First-principles data

formula, symmetry, case, functional, remark, result, experimental value
Ba₂IrZnN, P4/mmm, +2% uniaxial deformation along [110], HSE06 hybrid DFT, -, volume 25.5 Å³ per atom, -
K₃RbAu₂P₂, Pm, -, WC, -, volume 28.0 Å³ per atom, -
Y₂WN₄, Fddd, -, r2SCAN meta-GGA, -, lowest optical phonon at the zone centre (negative if imaginary) 85.85 cm⁻¹; mean electronic relative permittivity 6.257; long-wavelength refractive index (mean over directions) 2.501, -
TaCoAl₅, P4/mmm, -, PBEsol+DMFT, -, largest lasting moment of a d shell in the paramagnet 0.061 μB; largest instantaneous moment of a d shell 1.288 μB; mass enhancement of the quasiparticles 1.050, -
ScInN2, R-3m, at 6 GPa, DD-RSH-CAM, -, calculated smallest direct gap 3.828 eV, -
Cu₂HgSnSe₃Te, Cm, under biaxial strain of -1% in the (010) plane, rVV10, -, density of states within about 0.2 eV of the Fermi level 0.092 states/eV per atom, -
TiNb₂CN₂, Amm2, -, PET-OMat-S (machine-learned potential), -, volume 10.9 Å³ per atom, -
Hf3RuCN3, Pm-3m, -, GGA-PBEsol, -, density of states within about 0.2 eV of the Fermi level 0.414 states/eV per atom; shear modulus (Hill average) 153.3 GPa; Young's modulus (Hill average) 389.1 GPa; elastic constant C11 613.6 GPa; elastic constant C12 114.4 GPa; elastic constant C44 109.4 GPa, -
Nb3Pd2, I4/mmm, -1.5% biaxial strain in the (001) plane, r2SCAN-L, -, density of states within about 0.2 eV of the Fermi level 0.724 states/eV per atom, -
Sc₂AsPSe₈, C2, -, r2SCAN+D3(BJ), doubtful, hole mass (harmonic mean over directions) 0.605 m_e, -
SnHgS₂, P3m1, -, DFT-LDA, doubtful: it relaxed to a cell whose proportions differ from the given one's by over 8%, calculated smallest direct gap 0.631 eV, -
Be3CdSe2Te2, R3m, -, r2SCAN meta-GGA, -, mean electron mass 0.22 electron masses, -
SnS2, R-3m, -, r2SCAN+rVV10, without LO-TO splitting, top optical phonon 345 cm⁻¹, "SnS2 (P-3m1): highest zone-centre phonon = 339 cm⁻¹ (single crystal, room-temperature far-infrared reflectivity)"
YSc₂Al₆, P6/mmm, -, MACE-MPA-0 (machine-learned potential), -, shear modulus (Hill average) 64.04 GPa; Young's modulus (Hill average) 150.2 GPa; elastic constant C11 178.0 GPa; elastic constant C12 38.89 GPa; elastic constant C13 39.03 GPa; elastic constant C33 112.5 GPa, -
CrB-type nickel monoboride, -, -, PBEsol+DMFT, -, largest lasting moment of a d shell in the paramagnet 0.028 μB; largest instantaneous moment of a d shell 1.054 μB; mass enhancement of the quasiparticles 1.166, -
magnesium germanium nitride (MgGeN₂), I4̄2d, -, GGA-PBEsol, -, lowest optical phonon at the zone centre (negative if imaginary) 248.4 cm⁻¹; mean electronic relative permittivity 5.163; long-wavelength refractive index (mean over directions) 2.272; birefringence (extraordinary less ordinary index) 0.089, -